Cu₃AsSe₄ (P4̄3m) by r2SCAN+D4 -> formation energy -0.17 eV per atom [measured: Cu3AsSe4 (I-42m): formation enthalpy = -157.2 kJ/mol (298 K, EMF)]
Ba₃SrS₂H₄ (Cm) by DFT-PBEsol -> formation energy -1.16 eV per atom
InSiTe₃ (C2/m), 2D slab, layer number N = 1 by rVV10 -> formation energy -0.08 eV per atom
Pt₃Ag₅ (Cmmm) by SevenNet-l3i5 (machine-learned potential) -> formation energy 0.02 eV per atom
CaZrAsPO₈ (Cm) by DFT (LDA) (remark: doubtful: it includes the strain energy of another functional's geometry) -> formation energy -2.75 eV per atom
Li2Cd2Ti (P4/m) by WC (remark: doubtful: it includes the strain energy of another functional's geometry) -> formation energy -0.03 eV per atom
SrPdZn (Pnma) by SOGGA -> formation energy -0.46 eV per atom
Ta2Mo5C3N4 (P-6m2) by DFT-PBEsol -> formation energy -0.45 eV per atom
CdSr₃CaO₅ (Cm) by PBEsol+D3 (remark: doubtful: it includes the strain energy of another functional's geometry) -> formation energy -2.69 eV per atom
GeSeTe (C2/m) by r2SCAN+D3(BJ)+SOC -> formation energy -0.11 eV per atom
In2SSe2 (C2/m), sheet, 1 layer by TM (remark: doubtful: it includes the strain energy of another functional's geometry) -> formation energy -0.52 eV per atom
Sc₆HfTi₃N₈ (Cm) by DFT-r2SCAN -> formation energy -1.85 eV per atom
ordered Sn₀.₅Si₀.₅O₂ (C222₁) by WC (remark: doubtful: it includes the strain energy of another functional's geometry) -> formation energy -2.05 eV per atom
In₂Te (Cmcm) by SCAN+rVV10 (remark: doubtful: it includes the strain energy of another functional's geometry) -> formation energy -0.21 eV per atom [measured: In2Te (phase not stated): formation enthalpy = -19.1 kcal/mol (298 K)]
ZrTaSi (P4/nmm) by vdW-DF3-opt2 (remark: doubtful: it includes the strain energy of another functional's geometry) -> formation energy -0.70 eV per atom
TiAl₂ (I4₁/amd) by MACE-MPA-0 (machine-learned potential) -> formation energy -0.43 eV per atom
TiRhCoZn (F4̄3m) by DFT (LDA) (remark: doubtful: it includes the strain energy of another functional's geometry) -> formation energy -0.57 eV per atom
Mg₂NiBr₆ (C2/m), 2D slab, layer number N = 1 by PET-OMat-S+D3(BJ) (machine-learned potential) -> formation energy -1.33 eV per atom
TiRhAs (F4̄3m) by SevenNet-0 (machine-learned potential) -> formation energy -0.85 eV per atom
TiCu4 (Pnma) by vdW-DF3-opt1 (remark: doubtful: it includes the strain energy of another functional's geometry) -> formation energy -0.11 eV per atom [measured: formation enthalpy = -27.65 kJ/mol (calorimetry)]
Pt₈Sn (I4/mmm) by SevenNet-l3i5 (machine-learned potential) -> formation energy -0.15 eV per atom
Zn₃TeS₂ (Cmc2₁) by OFR2 (remark: doubtful: it includes the strain energy of another functional's geometry) -> formation energy -0.73 eV per atom
Ga₂CrAlO₆ (R3) by DFT-r2SCAN -> formation energy -2.46 eV per atom
TiNbCN (C2/m) by vdW-DF3-opt1 (remark: doubtful: it includes the strain energy of another functional's geometry) -> formation energy -1.27 eV per atom
Ga₄AlIn₃As₆Sb₂ (Cm) by N12 (remark: doubtful: it includes the strain energy of another functional's geometry) -> formation energy -0.18 eV per atom
Ca2Ag3AuSi2S8 (P2) by SCAN+rVV10 (remark: doubtful: it includes the strain energy of another functional's geometry) -> formation energy -0.97 eV per atom
Mg₂RhSi (P6₃/mmc) by DFT-HSE06 (remark: doubtful: it includes the strain energy of another functional's geometry) -> formation energy -0.66 eV per atom
Cu₂Ge (P4/nmm) by MACE-MPA-0 (machine-learned potential) -> formation energy 0.03 eV per atom
Cs₂ScAgF₆ (Fm3̄m) by DFT-PBEsol -> formation energy -2.94 eV per atom
Ag₂CdGeSTe₃ (Ama2) by DFT (LDA) (remark: doubtful: it includes the strain energy of another functional's geometry) -> formation energy -0.11 eV per atom
MgAsP (Pna2₁) by DFT-PBEsol -> formation energy -0.27 eV per atom
Mg₂CdHgTe₄ (P3m1) by PET-OMAD-S (machine-learned potential) -> formation energy -0.54 eV per atom